{"compound": "Cs2Li2SeTe", "space_group": "#99", "method": "vdW-DF", "lowest optical phonon at the zone centre (negative if imaginary) [cm⁻¹]": 51.27}
{"compound": "WPtCu", "space_group": "#187", "method": "DFT (PBEsol)", "volume [Å³/atom]": 14}
{"compound": "LiRuF6", "space_group": "#149", "method": "SevenNet-l3i5+D3(BJ) (machine-learned potential)", "shear modulus (Hill average) [GPa]": 17.73, "Young's modulus (Hill average) [GPa]": 44.94, "elastic constant C11 [GPa]": 52.54, "elastic constant C12 [GPa]": 19.04, "elastic constant C13 [GPa]": 19.73, "elastic constant C33 [GPa]": 70.24}
{"compound": "LiRhF4", "space_group": "Cmmm", "method": "r2SCAN+D3(BJ)", "density [g/cm³]": 4.696, "mean distance to the nearest neighbour [Å]": 1.975, "lattice constant a [Å]": 6.428, "lattice constant b [Å]": 6.704, "lattice constant c [Å]": 3.049, "mean distance from the Li site to its 6 nearest neighbours [Å]": 2.004}
{"compound": "SrHfO3 (strontium hafnium oxide)", "space_group": "#63", "system": "(010) in-plane biaxial strain of +3%", "method": "HSE06+BSE", "refractive index at 589 nm with excitons": 2.111}
{"compound": "GaN (gallium mononitride)", "space_group": "#160", "system": "under an applied pressure of 2.5 GPa", "method": "DFT (PBEsol)", "remark": "without LO-TO splitting", "highest zone-center phonon frequency [cm-1]": 714, "experiment": "GaN (F-43m) at ambient pressure: highest zone-centre phonon 552 cm⁻¹"}
{"compound": "CsOsF6", "space_group": "R-3", "method": "HSE06 hybrid DFT", "lowest optical phonon at the zone centre (negative if imaginary) [cm⁻¹]": 22.73}
{"compound": "Ru6GeSi2", "space_group": "P-6", "method": "r2SCAN meta-GGA", "volume [Å³/atom]": 14}
{"compound": "In2AlGaPAs3", "space_group": "#8", "method": "B3PW91", "calculated band gap [eV]": 1.6}
{"compound": "TiPt2", "space_group": "#139", "method": "HSE06 hybrid DFT", "remark": "doubtful: it includes the strain energy of another functional's geometry", "formation energy [eV/atom]": -1.0}
{"compound": "NbRuAs", "space_group": "#216", "method": "HSE06 hybrid DFT", "lowest optical phonon at the zone centre (negative if imaginary) [cm⁻¹]": 209.2}
{"compound": "ZrPt2S2Se4", "space_group": "#12", "method": "rVV10", "formation energy [eV/atom]": -0.7}
{"compound": "NiGe (nickel monogermanide)", "space_group": "#129", "system": "(110) in-plane biaxial strain of -3%", "method": "r2SCAN meta-GGA", "remark": "without LO-TO splitting", "highest zone-center phonon frequency [cm-1]": 339}
{"compound": "Y2NiZn", "space_group": "#225", "method": "r2SCAN+rVV10", "volume [Å³/atom]": 21}
{"compound": "VF5 (vanadium(V) fluoride)", "space_group": "#9", "system": "under an applied pressure of 0.5 GPa", "method": "rVV10", "calculated band gap [eV]": 3.2}
{"compound": "BrCl", "space_group": "Cmcm", "system": "-0.5% biaxial strain in the (100) plane", "method": "PBEsol+D4", "remark": "doubtful: it relaxed to a cell whose proportions differ from the given one's by over 8%", "calculated smallest direct gap [eV]": 1.832}
{"compound": "D022 WNi3", "method": "SevenNet-l3i5 (machine-learned potential)", "formation energy [eV/atom]": -0.1}
{"compound": "TaIrZn", "space_group": "Imm2", "system": "on the lattice of TaIrAu", "method": "HSE06 hybrid DFT", "lowest optical phonon at the zone centre (negative if imaginary) [cm⁻¹]": 82.94}
{"compound": "LiH2I", "space_group": "Pmmn", "method": "BEEF-vdW", "volume [Å³/atom]": 22}
{"compound": "Cu4TiTeS3", "space_group": "Cm", "method": "r2SCAN meta-GGA", "mean electron effective mass [m_e]": 0.68}
{"compound": "P2S", "space_group": "#12", "method": "r2SCAN+D4+SOC", "calculated band gap [eV]": 0.7}
{"compound": "CsNaY2Se4", "space_group": "P-6m2", "method": "PET-OMAD-S (machine-learned potential)", "remark": "without LO-TO splitting", "highest zone-center phonon frequency [cm-1]": 232}
{"compound": "NbNi2Si3", "space_group": "#115", "system": "in the VNi2Si3 lattice", "method": "r2SCAN meta-GGA", "lowest optical phonon at the zone centre (negative if imaginary) [cm⁻¹]": 159.5}
{"compound": "Y2Cu2Zn", "space_group": "Immm", "method": "DFT (PBEsol)", "phonon-limited resistivity at 300 K [μΩ cm]": 53}
{"compound": "Al4SbN3", "space_group": "#8", "method": "r2SCAN meta-GGA", "calculated band gap [eV]": 0.0}
{"compound": "Ga2AlB3N2P4", "space_group": "#8", "method": "r2SCAN meta-GGA", "calculated smallest direct gap [eV]": 0.463}
{"compound": "TiTa2N", "space_group": "#129", "system": "in the TiV2N lattice", "method": "r2SCAN meta-GGA", "resistivity from phonons at 300 K (in the basal plane) [μΩ cm]": 12.01, "resistivity from phonons at 300 K (along c) [μΩ cm]": 31.16, "electron-phonon coupling constant λ": 0.403, "electrons' mean free path at 300 K [nm]": 7.274}
{"compound": "RuSi", "space_group": "Pnma", "method": "r2SCAN meta-GGA", "remark": "without LO-TO splitting", "highest zone-center phonon frequency [cm-1]": 428}
{"compound": "AlTaW4", "space_group": "#65", "method": "DFT (PBEsol)", "remark": "without LO-TO splitting", "highest zone-center phonon frequency [cm-1]": 309}
{"compound": "Sc3InS6", "space_group": "R3", "method": "DFT (PBEsol)", "volume [Å³/atom]": 21}
{"compound": "BaSrCaB2O6", "space_group": "#8", "method": "r2SCAN meta-GGA", "lattice constant a [Å]": 9.510, "lattice constant b [Å]": 5.364, "lattice constant c [Å]": 6.561, "density [g/cm³]": 4.365, "mean distance to the nearest neighbour [Å]": 1.704, "β of the conventional cell [°]": 119.6}
{"compound": "Mg2PtSi", "space_group": "#194", "method": "HSE06 hybrid DFT", "calculated band gap [eV]": 0.0}